Crystal & Space group & System & experimental value & Method & Remark & Result \\
\hline
MgO & #194 & - & - & rSCAN & - & energy difference ΔE with respect to the wurtzite phase 458.5 meV per atom \\
Al₃PAs₂ & #36 & uniaxial [010] strain of +3% & - & PBEsol & - & CBM effective mass 0.32 mₑ \\
InGaSSe & - & isolated sheet, +0.75% in-plane biaxial strain & - & HSE06@PBE & - & electron affinity χ 4.20 eV \\
CuSb₄AlTe₈ & #12 & uniaxial [010] strain of +1% & - & PBE0 & - & calculated E_gap 0.19 eV \\
TaWC2 & P-6m2 & - & - & PET-OMat-S (machine-learned potential) & - & atomic volume 12.7 A^3/atom \\
La₂YAlO₆ & #6 & - & - & SevenNet-l3i5 (machine-learned potential) & - & Hill-averaged shear modulus GH 27.46 GPa; polycrystalline Young's modulus (Hill) 73.69 GPa \\
Mn₂SSe & #187 & pressurized to 20 GPa & - & PBEsol & - & volumetric change -23.57 % \\
Ce₃SnO₈ & #123 & - & - & MACE-MPA-0 (machine-learned potential) & - & heat of formation -3.07 eV atom⁻¹ \\
BaSrTi₂O₆ & #8 & - & BaSrTi2O6 (alloy, Pm-3m): smallest direct gap 3.96 eV (film, optical transmittance) & r²SCAN & - & calculated minimum direct band gap 2.971 eV \\
LiRh & #187 & -2% (0001) biaxial strain & - & LDA & - & atomic volume 12.2 A^3/atom \\
zinc-blende CdS & #216 & - & CdS (P63mc): bulk modulus 61.5 GPa & PET-OMat-S (machine-learned potential) & - & bulk modulus 54 GPa \\
InAl₂N₃ & #36 & - & - & PBE & - & bulk modulus 169 GPa \\
CdSn2ZnO4 & P4mm & - & - & optB88-vdW & doubtful: it includes the strain energy of another functional's geometry & heat of formation -1.21 eV atom⁻¹ \\
Ga8Te3Se3S2 & Cm & +4.5% uniaxial strain along [010] & - & PBE+D3(BJ) & - & calculated minimum direct band gap 0.322 eV \\
LiBr & #194 & -3% (101̄0) biaxial strain & unstrained LiBr (Fm-3m): volume 20.81 Å³/atom (diffraction) & PBE+D2 & - & atomic volume 18.9 A^3/atom \\
FeB₂ & #62 & +1% (010) biaxial strain & - & r²SCAN & - & energy relative to the unstrained structure 3.021 meV per atom; average in-plane stress (tensile positive) 6.876 GPa \\